elpasolite F$_6$NaRb$_2$V by r2SCAN+U -> average volume per atom 15 A^3/atom; vs expt.: volume 15.18 Å³/atom (diffraction)
rhombohedral intermetallic Ca$_2$Ni$_2$Zn$_{15}$ [R$\bar{3}$m, rhombohedral] by r2SCAN -> net magnetization 0.0 μ_B/atom
NiF3 [P312] by r2SCAN+U -> max. atomic moment 1.71 μ_B, saturation magnetisation μ_0M_s 0.00 T, energy gain of the FM state over the most stable alternative spin configuration -5 meV per magnetic atom
orthorhombic gadolinium hydroxide [Cmcm, orthorhombic] by r2SCAN+rVV10 -> average volume per atom 10 A^3/atom; vs expt.: Gd(OH)3 (P63/m): volume 9.00 Å³/atom (diffraction)